As1 Ba4 I1 Te2 in I4/mmm (lattice fixed to that of Ba₄SbTe₂I) was studied in DFT (LDA), where its calculated E_g (direct) equals 0.872 eV. Within evGW0@PBEsol, GaAl4AsSb4 in Imm2 is found to have a calculated E_g (direct) of 1.350 eV. Within evGW@r2SCAN, Cs3NbO8 in I-42m is found to have a calculated E_g (direct) of 6.975 eV. Within DFT-HSE06, Al1 As7 Ga2 In5 P1 in Pm is found to have a calculated E_g (direct) of 0.823 eV. GaS in R-3m was studied in r2SCANh, where its calculated E_g (direct) equals 2.721 eV. As measured, GaS (3-layer polytype, R-3m) has a band gap of 2.55 eV (film, room-temperature photoluminescence). Within HSE06+D3(BJ), C12 Cl8 N4 O2 in C2/m is found to have a calculated E_g (direct) of 2.059 eV and a directionally averaged hole effective mass (harmonic mean) of 2.080 m0. Within evGW@r2SCAN, Bi3 O2 S3 in I4/mmm (at 3 GPa) is found to have a calculated E_g (direct) of 0.719 eV. HgMg4S2Te3 in R3m was studied in r2SCAN-L, where its calculated E_g (direct) equals 0.800 eV. Within DD-PBE0, Li2Ti7Nb6O30 in P3 (-3% uniaxial strain along [1-100]) is found to have a calculated E_g (direct) of 4.162 eV. Within SOGGA, Cd5 Mg1 Se4 Te2 in P3m1 ([11-20] axis strained uniaxially by +0.8%) (remark: doubtful: the gap is so narrow that the bands may be crossed or inverted) is found to have a calculated E_g (direct) of 0.128 eV. Within DFT-r2SCAN, Al4 In1 N7 Y2 in R3m is found to have a calculated E_g (direct) of 1.845 eV. B-tantalum pentoxide ((100) biaxial strain, ε_∥ = +2%, ε_⊥ = 0) was studied in GW (G0W0@HSE06), where its calculated E_g (direct) equals 5.117 eV. In experiments on unstrained Ta2O5 (Amm2), the band gap is 4.0 eV (powder, diffuse reflectance). Within DFT-HSE06, La2 Mg1 O6 Si1 in R-3 (ε_biax = -1.2% in the (0001) plane) is found to have a calculated E_g (direct) of 5.678 eV, a directionally averaged hole effective mass (harmonic mean) of 1.701 m0, a strain-induced change in total energy of 4.238 meV atom⁻¹ and a mean in-plane normal stress in the tension-positive convention of -4.866 GPa. C5H3IN2O2 in P1 (at 4 GPa) was studied in TASK, where its calculated E_g (direct) equals 1.811 eV. Cs2ZnSi in Cmcm (-1% biaxial strain in the (001) plane) was studied in HSEsol+SOC, where its calculated E_g (direct) equals 0.952 eV and its directionally averaged hole effective mass (harmonic mean) equals 0.618 m0. Within LAK, Ba1 H6 Mg1 Sr1 in P3m1 is found to have a calculated E_g (direct) of 3.831 eV. B1 Ga3 P4 in I-42m was studied in DFT-PBEsol, where its calculated E_g (direct) equals 1.138 eV. Ba2 Br1 Li1 O6 in Fm-3m was studied in PBE0, where its calculated E_g (direct) equals 2.992 eV. Within DFT-HSE06, a 2D sheet of Br3 Ga2 P3 Si2 is found to have a calculated E_g (direct) of 3.090 eV. Within DFT (LDA), C₆H₈Cl₂N₂Pd in P2/c (ε_biax = -1% in the (010) plane) is found to have a calculated E_g (direct) of 1.126 eV. Cs1 S3 Sn1 in P-1 was studied in PBE0, where its calculated E_g (direct) equals 3.620 eV. When it is measured, the band gap is 2.44 eV (triclinic). Al1 K1 Se2 in I4/mcm (ε_biax = +2.4% in the (001) plane) was studied in B3LYP, where its calculated E_g (direct) equals 4.334 eV and its median optical excitation energy equals 7.396 eV. O1 S2 Y2 in P4/nmm was studied in HISS, where its calculated E_g (direct) equals 0.911 eV. Within evGW0@PBEsol, ruthenium tetroxide in C2/c is found to have a calculated E_g (direct) of 5.282 eV. Within HSE06@PBE, PbGe3O8 in C2/m is found to have a calculated E_g (direct) of 2.083 eV. Ca8Te3SeF8 in C2/m (on the lattice of Ca8Te3SeH8) was studied in mBJ, where its calculated E_g (direct) equals 2.898 eV. Within DFT-PBEsol, As7 B1 Ga6 in R3m (remark: doubtful: the gap is so narrow that the bands may be crossed or inverted) is found to have a calculated E_g (direct) of 0.070 eV. NbIrPb in F-43m was studied in WC, where its calculated E_g (direct) equals 1.150 eV. Within r2SCAN0, Cu4In2Al2S6TeSe in P1 (at 1 GPa) is found to have a calculated E_g (direct) of 2.818 eV. Within vdW-DF-C09, Ga2 N5 Sc1 Y2 in Imm2 (lattice fixed to that of ScIn₂Ga₂N₅) is found to have a calculated E_g (direct) of 1.590 eV. Nb1 O6 Sc1 Sr2 in Fm-3m was studied in SCAN+rVV10, where its calculated E_g (direct) equals 3.271 eV. Within PBEsol+D3, Cd3 Mg1 S10 Zn6 in Pm is found to have a calculated E_g (direct) of 1.438 eV.